Simulation summary

compound & space group & system & functional & volume [Å^3/atom] & expt. \\
\hline
TiNbSe4 & P2/m & - & vdW-DF3-opt2 & 21.5 & - \\
CsRbK4Te2H2 & I4/mmm & under uniaxial strain of -3% in the [110] direction & DFT-LDA & 29.8 & - \\
Pt & - & - & PET-OMAD-S (machine-learned potential) & 15.0 & volume = 15.09 Å³/atom (diffraction) \\
ZnCdSn2P2As2 & C2 & under uniaxial strain of +2% in the [001] direction & PET-MAD-S 1.6 (machine-learned potential) & 25.5 & - \\
Ag2CdGeS2Se2 & Fmm2 & - & DFT (PBEsol) & 23.9 & - \\
Mg5ZnO6 & P-4m2 & - & DFT (PBEsol) & 14.5 & - \\
Ga2Sb4N3As3 & Pmm2 & - & r2SCAN meta-GGA & 20.3 & - \\
Na2InAsI6 & R3 & - & DFT (PBEsol) & 37.7 & - \\
K3InCl6 & R-3 & - & r2SCAN meta-GGA & 30.9 & K3InCl6 (P21/c): volume = 27.65 Å³/atom (295 K, diffraction) \\
RbAlSbH & P3m1 & - & r2SCAN0 & 26.5 & - \\
Tl6MoO12 & R-3 & - & revPBE0 & 13.6 & - \\
Rh2PdZn3 & P4/mmm & - & DFT (PBEsol) & 13.3 & - \\